Computed values

PET-OMat-S (machine-learned potential) run on Bi1 S1 Se1 Sr1 (space group R3m) (remark: without LO-TO splitting) finished: highest phonon wavenumber at q = 0 (without LO–TO splitting) = 190 cm-1
mTASK run on Ir1 Pd2 (space group I4/mmm), at 12 GPa finished: density of states within about 0.2 eV of the Fermi energy = 1.536 states/eV per atom, avg. Fermi velocity vF = 3.686 10⁵ m/s
DFT-r2SCAN run on ordered SrSe0.8Te0.2 (space group I4/m) finished: formation energy per atom = -2.3 eV/atom
DFT-r2SCAN run on FeGa2Al6 (space group P-62m) finished: volume = 15 Å3/atom
DFT-PBEsol run on NiPtPdSi3 (space group P4mm), at 20 GPa finished: volume = 12 Å3/atom
DFT-PBEsol run on Mn2CrGeS6 (space group R3) finished: magnetic moment per atom = 0.6 μB per atom
PBEsol+DMFT run on Cr3 Ge2 Ta3 (space group R32) finished: long-time d-shell moment in the paramagnet (maximum over sites) = 0.263 μB, instantaneous d-shell moment (maximum over sites) = 1.990 μB, quasiparticle mass enhancement factor m*/mb = 1.266
DFT-r2SCAN run on Ag2 Cl6 In1 Na1 (space group R3) finished: volume = 24 Å3/atom
DFT-PBEsol run on Ti3Sn (space group Pm-3m), -1.6% biaxial strain in the (001) plane (remark: doubtful: the average over energy may be far from the value at the Fermi level itself, and can even change the other way) finished: density of states within about 0.2 eV of the Fermi energy = 1.397 states/eV per atom
vdW-DF-cx run on SnNb2O6 (space group C2/c) finished: calculated smallest direct gap = 1.841 eV
MN15-L run on Li2 Mo1 Na1 O4 (space group I-42m), on the lattice of NaLi2CrO4 finished: magnetic moment per atom = 0.1 μB per atom
r2SCANh run on Cu1 In1 Mn2 Te4 (space group I-42m) finished: calculated smallest direct gap = 1.881 eV, maximum local spin moment = 4.569 μB
r2SCAN+D3(BJ) run on ZrV3S5Te3 (space group P3m1) finished: calculated Eg = 0.0 eV
PET-OMat-S (machine-learned potential) run on MgNiZn10 (space group Imm2) finished: Voigt–Reuss–Hill shear modulus = 31.00 GPa, aggregate Young's modulus Y (VRH) = 82.19 GPa, Poisson's ratio νH in the Hill approximation = 0.326, polycrystalline longitudinal sound velocity = 4.147 km/s, vt (polycrystal) = 2.109 km/s, Debye temperature (elastic) = 287.7 K
HSE06@PBE run on Al8 As3 P1 Sb4 (space group C2), +1.5% uniaxial strain along [010] finished: calculated Eg = 1.8 eV
DFT-PBEsol run on Ir2 Mg1 Sc4 (space group R-3m) finished: density of states within about 0.2 eV of the Fermi energy = 0.855 states/eV per atom
DFT-r2SCAN run on Co1 In1 (space group Pm-3m) finished: volume = 15 Å3/atom
DFT-PBEsol run on Ta3NbO10 (space group Cm), +0.8% biaxial strain in the (001) plane (remark: doubtful) finished: mh* (harmonic average over directions) = 2.197 m_e
SevenNet-l3i5 (machine-learned potential) run on In4 Ni3 Pd1 Sr4 (space group Pm), +2% biaxial strain in the (010) plane finished: E_strain = 2.382 meV/atom, mean in-plane stress σ∥ (positive = tensile) = 0.764 GPa
GFN1-xTB (tight binding) run on C3 Ge3 Si4 (space group Cm), at 12 GPa (remark: doubtful: it relaxed to a cell whose proportions differ from the given one's by over 8%) finished: volume = 14 Å3/atom
PET-OMAD-S (machine-learned potential) run on scheelite HfGeO4, +1.2% biaxial strain in the (110) plane finished: volume = 10 Å3/atom; vs expt.: unstrained HfGeO4 (I41/a): volume 10.34 Å³/atom (diffraction)
PET-OMat-S (machine-learned potential) run on B1 Fe5 Si2 (space group I4/mcm) finished: single-crystal elastic constant C44 = 65.31 GPa, Poisson's ratio νH in the Hill approximation = 0.277, polycrystalline longitudinal sound velocity = 6.639 km/s, vt (polycrystal) = 3.687 km/s, Debye temperature (elastic) = 561.6 K
DFT-PBEsol run on ZnSiO3 (space group R32), -1.5% biaxial strain in the (0001) plane finished: lowest optical-branch frequency at the BZ center (negative for an imaginary mode) = 95.78 cm-1, direction-averaged optical dielectric constant = 3.850, isotropically averaged refractive index n(λ → ∞) = 1.962, signed birefringence (nε − nω) = -0.033; vs expt.: unstrained ZnSiO3 (amorphous): refractive index 1.65 (at 589 nm)
DFT-PBEsol run on Ca3 F2 Sn1 (space group Cmcm), at 0.5 GPa (remark: doubtful) finished: electron effective mass = 0.46 m_e
HSE12 run on Al1 Ge1 In2 La6 (space group F222) finished: calculated Eg = 0.0 eV
r2SCAN+D3(BJ) run on C4H6 (space group C2/m) (remark: doubtful) finished: mh* (harmonic average over directions) = 1.334 m_e
DFT-r2SCAN run on C2 Ge2 Pb1 (space group C2/m) finished: volume = 16 Å3/atom
HISS run on Au3 Cu1 (space group Pmmn) finished: volume = 16 Å3/atom; vs expt.: Au3 Cu1 (Pm-3m): volume 15.58 Å³/atom (diffraction)
mTASK run on In2SiO5 (space group Pnma) finished: calculated Eg = 4.2 eV
DFT-HSE06 run on B2 P1 Sb1 (space group I-42d), on the lattice of B2PAs finished: ⟨dNN⟩ = 1.950 angstrom, mean bond length between the Sb site and its 4 nearest neighbours = 2.158 angstrom
DFT-r2SCAN run on Ba2 Mn1 Se4 (space group I4/mmm) (remark: not the ground state) finished: magnetic moment per atom = 0.0 μB per atom
DFT-HSE06 run on Al8 Ta1 Ti3 (space group Cm) (remark: doubtful: it includes the strain energy of another functional's geometry) finished: formation energy per atom = -0.4 eV/atom